First-principles data

According to WC, tetragonal barium iridium phosphide BaIr₂P₂ [I4/mmm] has an average DOS within approximately ±0.2 eV of the Fermi level of 0.517 states/eV per atom.
At the PET-OMAD-S (machine-learned potential) level, infinite-layer CaCuO₂ (at 20 GPa) shows an average volume per atom of 10.1 Å3/atom.
At the LDA level, tetragonal platinum(II) sulfide (+3% strain applied along the [001] axis) shows an E_strain of 9.535 meV per atom and a tension-positive uniaxial stress of 5.802 GPa.
At the PBEsol level, tetragonal zirconium titanium nitride ZrTi₂N₃ [I4/mmm] shows an average DOS within approximately ±0.2 eV of the Fermi level of 0.372 states/eV per atom, a direction-averaged ωp of 6.638 eV, an intraband plasma frequency ωp (E ∥ ab) of 7.549 eV, a Drude ħω_p (c-axis component) of 4.269 eV, a direction-averaged ρλ of 7.856 10⁻¹⁶ Ω m² and an ab-plane ρ × λ of 6.305 10⁻¹⁶ Ω m².
At the r2SCAN level, Li [Im-3m] (-1.5% biaxial strain in the (001) plane) shows a phonon-limited basal-plane resistivity at 300 K of 10.16 uOhm cm, a phonon resistivity ρph parallel to c at T = 300 K of 9.586 uOhm cm, an electron-phonon coupling parameter of 0.439 and a 300 K electron mean free path of 12.74 nm. When unstrained Li (Im-3m) is measured, the resistivity is 8.55 μΩ cm (273 K, conductivity). When unstrained Li (bcc, Im-3m) is measured, the resistivity is 8.5 μΩ cm. When unstrained Li (phase not stated) is measured, the electron–phonon coupling constant is 0.4 (recommended thermodynamic lambda).
At the mBJ level, antifluorite sodium selenide [Fm3̄m] (remark: doubtful) shows a direction-averaged hole mass mh (harmonic mean) of 1.504 m_0.
At the PBEsol level, TiSi2C3 [I-4m2] (+1% biaxial strain in the (001) plane, other dimensions held) shows an E_strain of 2.909 meV per atom and a mean in-plane normal stress in the tension-positive convention of 4.381 GPa.
At the PBEsol level, rock-salt zirconium nitride [Fm3̄m] shows an average volume per atom of 11.8 Å3/atom. In experiments on ZrN (Fm-3m), the volume is 11.99 Å³/atom (diffraction).